First-principles data

crystal & space group & system & theory & remark & longitudinal sound velocity v$_l$ (polycrystalline) [km s⁻¹] & S-wave velocity of the polycrystalline material [km s⁻¹] & Debye temperature from elastic constants [K] & measured \\
\hline
L12 Au$_3$Ag & - & - & EAM (force field) & - & 3.395 & 1.366 & 179.8 & - \\
gallium antimonide & - & keeping the AlSb lattice & PET-MAD-S 1.6+D3(BJ) (machine-learned potential) & - & 3.904 & 2.280 & 244.8 & unstrained GaSb (F-43m): longitudinal speed of sound 4.26 km/s (298 K), transverse speed of sound 2.52 km/s; unstrained GaSb (cubic, F-43m): Debye temperature 269 K (300 K) \\
copper & - & - & PET-OMat-S (machine-learned potential) & - & 4.847 & 2.337 & 343.7 & longitudinal speed of sound 4.76 km/s (293 K, ultrasonic), transverse speed of sound 2.25 km/s (torsion wave in bar), Debye temperature 315 K (fcc, 298 K) \\
BaPtBi & No. 198 & - & PET-OMat-S (machine-learned potential) & - & 2.590 & 1.062 & 111.3 & - \\
SnSe & Fm-3m & on the lattice of PbSe & PBE & - & 3.525 & 2.142 & 226.6 & unstrained SnSe (Pnma): transverse speed of sound 1250 m/s (ultrasonic pulse echo); unstrained SnSe (orthorhombic distorted rock salt, Pnma): Debye temperature 188 K (300 K); unstrained SnSe (α, Pnma): longitudinal speed of sound 2717 m/s, or 2.717 km/s \\
cubic barium zirconate & - & at a pressure of 4 GPa & MACE-MPA-0 (machine-learned potential) & - & 6.897 & 3.872 & 519.7 & BaZrO3 (Pm-3m) at ambient pressure: Debye temperature 544 K (from elastic constants, ultrasonic pulse echo) \\
wurtzite SiGe & No. 186 & - & PBE & - & 6.245 & 3.811 & 446.5 & - \\
HgAg$_3$ & No. 221 & keeping the HgTi$_3$ lattice & PET-OMAD-S (machine-learned potential) & - & 3.703 & 1.752 & 228.6 & - \\
InFeO$_3$ & No. 221 & - & SevenNet-0 (machine-learned potential) & - & 5.241 & 2.453 & 365.4 & - \\
L12 NbCo$_3$ & No. 221 & - & CHGNet 0.3.0 (machine-learned potential) & - & 5.647 & 2.583 & 376.7 & - \\
isoferroplatinum (Pt$_3$Fe) & - & - & EAM (force field) & not the ground state & 4.456 & 2.025 & 282.6 & - \\
AuInAl & No. 216 & - & SevenNet-l3i5 (machine-learned potential) & - & 3.340 & 1.071 & 129.9 & - \\
PdRh$_2$O$_4$ & No. 227 & - & MACE-MPA-0 (machine-learned potential) & - & 5.007 & 1.385 & 204.6 & - \\
L12 Ni$_3$Pt & - & - & EAM (force field) & - & 4.757 & 2.283 & 339.0 & - \\
galena (PbS) & Fm-3m & - & RPBE & - & 3.467 & 1.998 & 217.6 & longitudinal speed of sound 3.649 km/s (295 K, Voigt-Reuss-Hill average of measured elastic constants), transverse speed of sound 1910 m/s, or 1.91 km/s (NaCl type), Debye temperature 229 K (rock salt, 300 K) \\
zirconium dialuminide & No. 227 & - & PBE & doubtful: differences from other cells or methods may come from unequal k-meshes, smearings or other settings & 7.222 & 4.499 & 565.8 & - \\